Experiment gives TiH2 (I4/mmm) a volume of 7.25 Å³/atom (diffraction). PET-OMAD-S (machine-learned potential) predicts that tetragonal titanium hydride has an atomic volume of 7.0 Å³ per atom.

In experiments on unstrained NaO (P-62m), the volume is 12.48 Å³/atom (diffraction). PBE gives NaO (space group Immm) (-1.2% biaxial strain in the (010) plane) an atomic volume of 13.4 Å³ per atom.

PBEsol gives lithium bismuthate (LiBiO3) (space group R-3c, rhombohedral) (fixed LiNbO3 cell) a bulk modulus K of 198 GPa.

AM05 gives CsCl-type GaCo (uniaxial strain ε = -1.2% along [110]) a density of states N(E) averaged over approximately EF ± 0.2 eV of 0.595 states/eV per atom, a mean Fermi speed of 2.843 10⁵ m/s, an energy relative to the unstrained structure of 0.732 meV per atom and an axial stress under uniaxial loading (tensile positive) of -1.444 GPa.

PBE gives Be2LaN2Cl (space group P-6m2) a calculated min. direct gap of 1.499 eV.

PBEsol gives SnTiSr2O6 (space group I4/m, tetragonal) an E_f of -2.78 eV atom⁻¹.

GFN1-xTB (tight binding) gives Ni3CoSi8 (space group Cmmm, orthorhombic) an atomic volume of 14.5 Å³ per atom.

PET-MAD-S 1.6 (machine-learned potential) gives AlCuAgPt (space group Pmmm, orthorhombic) (+2% (001) biaxial strain) an atomic volume of 14.7 Å³ per atom.

rigid-ion Morse (force field) predicts that cubic strontium stannate (uniaxial strain ε = +1% along [111]) has an energy relative to the unstrained structure of 0.931 meV per atom and an axial stress under uniaxial loading (tensile positive) of 2.214 GPa.

Experimentally, unstrained HgCdO2 (C2/m) has a volume of 15.04 Å³/atom (diffraction). PET-OMat-S (machine-learned potential) gives HgCdO2 (space group P4/mmm, tetragonal) (+1.5% (001) biaxial strain) an atomic volume of 14.5 Å³ per atom.

PBE+D3(BJ) predicts that Bi2OSBr2 (space group P-4m2, tetragonal) has an atomic volume of 23.4 Å³ per atom.

PET-OMat-S (machine-learned potential) gives Al2Pd3Ti (space group P-3m1, trigonal) a GH of 33.12 GPa, an E_Hill of 92.48 GPa, an elastic tensor component C11 of 215.6 GPa, an elastic tensor component C12 of 125.8 GPa, an elastic tensor component C13 of 103.7 GPa and an elastic tensor component C33 of 236.9 GPa.

PBEsol predicts that GaMn3Li2O8 (space group R-3m, rhombohedral) (under 8 GPa) has a density of states N(E) averaged over approximately EF ± 0.4 eV of 0.218 states/eV per atom, a spin polarization P close to the Fermi level of -98.86 % and a maximum local spin moment of 2.484 Bohr magnetons.

LDA gives PdPtRb4C4 (space group P-3m1, trigonal) ((0001) biaxial strain, ε∥ = +3%, ε⊥ = 0) a calculated Eg of 1.16 eV.

PBEsol predicts that SnAs2Se4 (space group I-4m2, tetragonal) has a density of states N(E) averaged over approximately EF ± 0.2 eV of 0.252 states/eV per atom.

Measurements on In3Y (Pm-3m) find a volume of 24.33 Å³/atom (diffraction). PBEsol predicts that AuCu3-type In3Y (space group Pm-3m, cubic) has an atomic volume of 23.6 Å³ per atom.